Computed values

Q: What does rev-vdW-DF2 give for Mn4SeTe3 (Pmm2, orthorhombic)?
A: The average volume per atom is 24.9 Å^3/atom.

Measurements on AsF5 (P63/mmc) at ambient pressure find a volume of 15.42 Å³/atom (diffraction).
Q: What does PBE+D3(BJ) give for AsF5 (I4/m) (at 0.5 GPa)?
A: The average volume per atom is 13.2 Å^3/atom.

Q: What does PET-OMat-S (machine-learned potential) give for PdPt2Si4Ti (Pm, monoclinic)?
A: The average volume per atom is 15.4 Å^3/atom.

Q: What does PET-OMAD-S (machine-learned potential) give for CoNiSi2 (Pmn2_1, orthorhombic) (-1% biaxial strain in the (100) plane)?
A: The average volume per atom is 11.6 Å^3/atom.

Experiment gives BaZrO3 (Pm-3m) at ambient pressure a volume of 14.73 Å³/atom (diffraction).
Task: estimate the DFT (PBEsol) result for cubic BZO (at 3 GPa).
Answer: average volume per atom 14.6 Å^3/atom

Q: What does DFT (r2SCAN) give for Sn2Te3Zn (P-3m1, trigonal)?
A: The average volume per atom is 29.2 Å^3/atom.

Task: estimate the MACE-MPA-0 (machine-learned potential) result for AlGa2N3 (Cmc2_1, orthorhombic).
Answer: average volume per atom 11.4 Å^3/atom

In experiments on unstrained K3Mo2Cl9 (P63/m), the volume is 25.91 Å³/atom (diffraction).
Task: estimate the MACE-MPA-0+D3(BJ) (machine-learned potential) result for K3Mo2Cl9 (potassium nonachlorodimolybdate(III)) (P6_3/mmc, hexagonal) (+3.6% biaxial strain in the (0001) plane).
Answer: average volume per atom 27.4 Å^3/atom

Task: estimate the PBE+D3(BJ) result for AlAs6B5 (Amm2, orthorhombic).
Answer: average volume per atom 18.6 Å^3/atom

In the lab, CuGaSe2 (I-42d) shows a volume of 21.76 Å³/atom (293 K, diffraction).
Q: What does PET-OMat-S (machine-learned potential) give for CuGaSe2 (copper gallium selenide) (P4/mmm, tetragonal)?
A: The average volume per atom is 18.7 Å^3/atom.

Task: estimate the PET-MAD-S 1.6 (machine-learned potential) result for Cd5Hg3S7Se (R3m).
Answer: average volume per atom 26.1 Å^3/atom

Q: What does SevenNet-l3i5+D3(BJ) (machine-learned potential) give for Cd5F5LiO3 (R3m, rhombohedral)?
A: The average volume per atom is 15.3 Å^3/atom.